First-principles data

crystal & space group & system & method & remark & result & experiment \\
\hline
Na$_2$Mn$_2$Ga$_2$O$_7$ & P$\bar{3}$m1 & - & PBE+U & - & net magnetic moment μ 0.61 Bohr magnetons per atom & - \\
Sn$_4$Hf$_3$GeN$_8$ & Pm & -0.5% biaxial strain in the (100) plane & PET-OMat-S (machine-learned potential) & - & total energy per atom referenced to zero strain 0.298 meV per atom; mean in-plane stress σ$_∥$ (positive = tensile) -0.587 GPa & - \\
K2NiF4-type strontium orthostannate & I4/mmm & - & HSE06@PBE & - & calculated energy gap 4.53 eV & Sr2SnO4 (Cmce): optical gap 4.6 eV (roughly, at an unstated temperature, by optical absorption) \\
NbW2MoS8 & P3m1 & - & r²SCAN+D3(BJ) & - & electronic density of states near the Fermi level (within about 0.4 eV) 0.195 states/eV per atom & - \\
Ga3AlN3P & P3m1 & +3% shear strain between [11-20] and [1-100] & PBE+D3 & - & electronic density of states near the Fermi level (within about 0.4 eV) 0.059 states/eV per atom & - \\
NbMoSe2Te2 & P-6m2 & -2% biaxial strain in the (0001) plane & rev-vdW-DF2 & - & lattice parameter a 3.424 angstrom; unit-cell edge length c 13.49 angstrom; volumetric mass density 7.297 g/cm3; average nearest-neighbor distance 2.660 angstrom; shortest Mo nearest-neighbour distance 2.718 angstrom; d$_{max}$ from Mo to its first coordination shell 2.718 angstrom & - \\
Rh$_3$O$_4$ & Fd$\bar{3}$m & - & revPBE & - & calculated energy gap 0.23 eV & - \\
Au$_6$AsPO$_8$ & P23 & - & vdW-DF & - & atomic volume 15.8 Å3/atom & - \\
ordered Zn$_{0.5}$Cd$_{0.5}$SnO$_2$ & Amm2 & - & MACE-MPA-0 (machine-learned potential) & without LO-TO splitting & highest phonon wavenumber at q = 0 (without LO–TO splitting) 472 1/cm & - \\
ordered CuAl$_{0.5}$Ga$_{0.5}$O$_2$ & P$\bar{3}$m1 & - & GW (G₀W₀@PBE) & - & calculated minimum direct band gap 3.040 eV & - \\
RbYCdN$_2$ & Ima2 & - & PET-MAD-S 1.6 (machine-learned potential) & - & enthalpy of formation -0.39 eV/atom & - \\
AlB$_3$P$_4$ & P$\bar{6}$m2 & - & r²SCAN & - & m$_e$* 0.31 mₑ & - \\